Simulation summary

crystal & symmetry & case & method & remark & result & measured \\
\hline
AlInO$_{3}$ & R32 & point defect Cd$_{Al}$, 25% Cd doping & DFT-PBE & - & cell spin magnetic moment 1 μB; maximum local spin moment 0.120 μB & - \\
monoclinic indium digermanate & - & (110) facet, 5.3 Å thick film & DFT-HSE06 & - & calculated minimum direct band gap 3.326 eV & bulk In2Ge2O7 (C2/m): band gap = 4.43 eV \\
AsIn$_{2}$N & P3m1 & (11$\bar{2}$0) facet, 7.7 Å thick film & DFT-PBEsol & - & valence band maximum below the vacuum level 4.93 eV & - \\
Ge7Si & P3m1 & neutral Ge vacancy (site 5 of 7), 32-atom cell, Ge-rich & DFT-PBE & doubtful & ΔE$_{f}$ 2.25 eV & - \\
TaMoN & P4/nmm & (100) surface, 6.2 Å film & DFT-PBE & - & average nearest-neighbor distance ⟨d$_{NN}$⟩ 2.100 Å; slab thickness d between the centres of the outermost atoms 4.651 Å; minimum atomic pair distance r$_{min}$ 2.005 Å & - \\
BN & P-6m2 & sheet, 1 layer & DFT-HSE06 & - & valence band maximum below the vacuum level 6.64 eV & - \\
CLiNS & P6$_{3}$mc & point defect Pb$_{Li}$, 1 of 8 replaced & DFT-PBEsol & - & a-axis lattice constant 4.262 Å; cell length c 11.05 Å; avg. dopant–NN distance 2.311 Å; atomic volume change ΔΩ/Ω$_{0}$ 6.996 % & - \\
Ta2NbC3 & Immm & (010) surface, 6.7 Å film & DFT (LDA) & - & work function 3.82 eV & - \\
monoclinic ZrO2 & P21/c & (001) surface, 7.8 Å film & DFT (LDA) & - & calculated E$_{g}$ 3.71 eV & bulk ZrO2 (P21/c): band gap = 5.5 eV \\
matlockite-type BaFBr & P4/nmm & Te substituting for Br, 25% Te & DFT-PBEsol & - & a-axis lattice constant 4.485 Å; cell length c 7.544 Å; mean distance between the dopant and its 9 nearest neighbours 3.526 Å; atomic volume change ΔΩ/Ω$_{0}$ 3.562 % & - \\
lanthanum yttriate & R32 & (10$\bar{1}$0) facet, 3.5 Å thick film & r2SCAN+D3(BJ)-ATM & - & electron affinity (EA) 1.45 eV & - \\
CoFeNi & P3m1 & - & DFT-PBEsol & - & a-axis lattice constant 2.456 Å; cell length c 6.094 Å; calculated density 9.050 g/cm^3; average nearest-neighbor distance ⟨d$_{NN}$⟩ 2.456 Å; minimum atomic pair distance r$_{min}$ 2.456 Å & - \\
Al$_{2}$As$_{2}$GaSb & I$\bar{4}$m2 & - & GLLB-SC & - & calculated E$_{g}$ 1.68 eV & - \\
AgAlCoO$_{3}$ & Imm2 & - & PBE+rVV10L & not the ground state & magnetization M 0.50 μB/atom & - \\
CrGeTe$_{3}$ & - & two-dimensional structure & DFT-PBEsol & - & a-axis lattice constant 6.787 Å; vertical distance between the top and bottom atoms 3.390 Å & - \\
O$_{4}$SiSn & P$\bar{4}$2$_{1}$m & (100) facet, 8.9 Å thick film & r2SCAN+D3(BJ)-ATM & - & electron affinity (EA) 5.44 eV & - \\